Simulation summary

Within DFT-HSE06, monoclinic Sc2Ti4O11 [C2/c, #15] is found to have a calculated lowest direct bandgap of 4.31 eV. Within DFT-HSE06, trigonal Li2SnS2 [P-3m1, #164] is found to have a calculated lowest direct bandgap of 1.96 eV and a calculated energy gap including spin-orbit interaction of 1.92 eV. Within DFT-HSE06, monoclinic (NO)2(B2F7)(BF4) [C2, #5] is found to have a calculated lowest direct bandgap of 4.56 eV. LiBe2BO4 [Pc] was studied in r2SCANh, where its calculated lowest direct bandgap equals 9.19 eV, its mass density equals 2.99 g/cm³ and its energy above the lowest-energy combination of other phases equals 41 meV per atom. Within DFT-HSE06, monoclinic GaN3 [C2/c, #15] is found to have a calculated lowest direct bandgap of 2.83 eV, a calculated energy gap including spin-orbit interaction of 2.20 eV, a mass density of 2.67 g/cm³ and an energy above the lowest-energy combination of other phases of 880 meV per atom. trigonal ordered In0.25Al0.75Sb [P3m1, #156] was studied in DFT-HSE06, where its calculated lowest direct bandgap equals 1.20 eV and its calculated energy gap including spin-orbit interaction equals 0.94 eV. orthorhombic Cs2AgF4 [Cmce, #64] was studied in DFT-HSE06, where its calculated lowest direct bandgap equals 2.88 eV. Within DFT-HSE06, γ-manganese monoselenide is found to have a calculated lowest direct bandgap of 3.23 eV, a mass density of 4.30 g/cm³ and an energy above the lowest-energy combination of other phases of -279 meV per atom. When MnSe (P63mc) is measured, the band gap is 3.5 eV (nanostructure, optical gap). When MnSe (α, NaCl type, Fm-3m) is measured, the density is 5.456 g/cm³ (X-ray lattice constant). Within DFT-r2SCAN, monoclinic GeB4O8 [C2, #5] is found to have a calculated lowest direct bandgap of 6.25 eV. Within DFT-HSE06, orthorhombic AlSi3C3N [Pmm2, #25] is found to have a calculated lowest direct bandgap of 2.32 eV, a mass density of 3.24 g/cm³ and an energy above the lowest-energy combination of other phases of 79 meV per atom. Within DFT-HSE06, triclinic In2Ga2TeSe3Cl4 [P1, #1] is found to have a calculated lowest direct bandgap of 3.12 eV, a mass density of 3.81 g/cm³ and an energy above the lowest-energy combination of other phases of 18 meV per atom. Within DFT-HSE06, Gd2W3O12 [P213] is found to have a calculated lowest direct bandgap of 6.32 eV. Within DFT-HSE06, rhombohedral ScGeSe3 [R-3, #148] is found to have a calculated lowest direct bandgap of 2.01 eV. ErReO5 [I-4] was studied in PBE0 (remark: 4f levels left out), where its calculated lowest direct bandgap equals 5.13 eV. Within HSE06+D3, rhombohedral RhTeI [R3m, #160] is found to have a calculated lowest direct bandgap of 1.62 eV, a calculated energy gap including spin-orbit interaction of 0.19 eV, a mass density of 7.66 g/cm³ and an energy above the lowest-energy combination of other phases of 56 meV per atom. Within PBE0, SrAcGaTiO6 [P4/nmm] is found to have a calculated lowest direct bandgap of 5.68 eV, a calculated energy gap including spin-orbit interaction of 5.67 eV, a mass density of 7.29 g/cm³ and an energy above the lowest-energy combination of other phases of 3 meV per atom.